Crystal & Symmetry & System & Functional & Remark & Result & lab value \\
\hline
zircon-type YAsO4 & I41/amd & neutral Y interstitial, 36-atom cell & DFT-LDA & doubtful & total magnetic moment per cell 0.000 μB; largest single-site spin moment (m$_{max}$) 0.000 μB & - \\
magnesium mercury zinc oxide MgHgZn$_2$O$_4$ & No. 156 & (11-20) surface plane, 8.4 Å thick & GGA-PBE & - & surface energy γ 0.6 J/m² & - \\
CdTiCl6 & - & Nb substituting for Ti in a sheet, 1 in 4 & GGA-PBE & - & total magnetic moment per cell 1 μB; largest single-site spin moment (m$_{max}$) 0.555 μB & - \\
AlIn$_4$P$_3$As$_2$ & No. 8 & neutral vacant phosphorus site (next to 4 In), 30-atom supercell, elemental reference states & GGA-PBEsol & - & energy of formation 2.2 eV & - \\
Ga$_2$AlIn$_3$S$_3$Se$_3$ & No. 8 & 2D sheet, layer count 1 & PBE+D3(BJ) & - & cleavage energy E$_{cl}$ 0.3 J/m² & - \\
zinc-blende CdTe & F-43m & - & GGA-PBEsol & - & average volume per atom 34 Å^3/atom & volume = 34.01 Å³/atom (diffraction) \\
hcp Ru & - & (10-10) surface plane, 9.3 Å thick & GGA-PBEsol & - & surface energy γ 3.4 J/m² & - \\
intermetallic LiCoSc$_2$ & No. 225 & neutral scandium-on-lithium antisite defect, supercell of 32 atoms & r2SCAN meta-GGA & - & density of states within about 0.4 eV of the Fermi energy 0.640 states/eV per atom & - \\